Simulation summary

Within HSE06, chalcopyrite manganese germanium phosphide is found to have a theoretical minimum direct energy gap of 2.34 eV.
PdSSn (space group P2<sub>1</sub>3, #198) was studied in HSE06, where its theoretical minimum direct energy gap equals 0.70 eV.
CsGaS<sub>2</sub>-mC16 was studied in HSE06, where its theoretical minimum direct energy gap equals 4.44 eV.
Within r2SCAN+D3, Bi<sub>2</sub>S<sub>2</sub>Te (space group R-3m, #166) is found to have a theoretical minimum direct energy gap of 1.50 eV.
barium aluminum oxide (space group R3, #146) was studied in HSE06, where its theoretical minimum direct energy gap equals 5.70 eV. Measurements on BaAl2O4 (P63) find an optical gap of 6.5 eV (roughly, at 10 K, by ultraviolet excitation spectroscopy, on a powder).
cubic plumbous fluoride was studied in HSE06, where its theoretical minimum direct energy gap equals 5.87 eV, its density equals 7.72 g/cm³ and its decomposition energy (negative if stable) equals -197 meV atom⁻¹. In experiments on it, the band gap is 5.84 eV (298 K, reflectance) and the density is 7.77 g/cm³ (β, fluorite).
pyrochlore lutetium dititanate was studied in HSE06, where its theoretical minimum direct energy gap equals 4.36 eV.
Within r2SCAN, LaAgO2 (space group P3m1) is found to have a theoretical minimum direct energy gap of 2.06 eV.
Within HSE06, lithium bismuthate (space group R3c, #161) is found to have a theoretical minimum direct energy gap of 1.84 eV. Experimentally, LiBiO3 (Pccn) has an optical gap of 1.7 eV (diffuse reflectance).
GeI<sub>4</sub>Li<sub>2</sub> (space group Fmm2, #42) was studied in HSE06, where its theoretical minimum direct energy gap equals 1.96 eV and its theoretical band gap with SOC equals 1.84 eV.
F<sub>4</sub>I<sub>2</sub>MgO<sub>4</sub> (space group C2/m, #12) was studied in r2SCAN, where its theoretical minimum direct energy gap equals 4.58 eV.
Within HSE06, CuLiO (space group F-43m, #216) is found to have a theoretical minimum direct energy gap of 0.40 eV.
Al<sub>3</sub>F<sub>13</sub>In<sub>2</sub>K<sub>2</sub> (space group C2/m, #12) was studied in HSE06, where its theoretical minimum direct energy gap equals 2.32 eV.
KS<sub>5</sub>SiTa (space group P1, #1) was studied in HSE06, where its theoretical minimum direct energy gap equals 1.96 eV and its theoretical band gap with SOC equals 1.94 eV.
Rb4CaSb2 (space group R-3m) was studied in HSE06, where its theoretical minimum direct energy gap equals 0.67 eV.
CuLiS<sub>3</sub>Zr (space group Cmcm, #63) was studied in r2SCAN+rVV10, where its theoretical minimum direct energy gap equals 0.72 eV.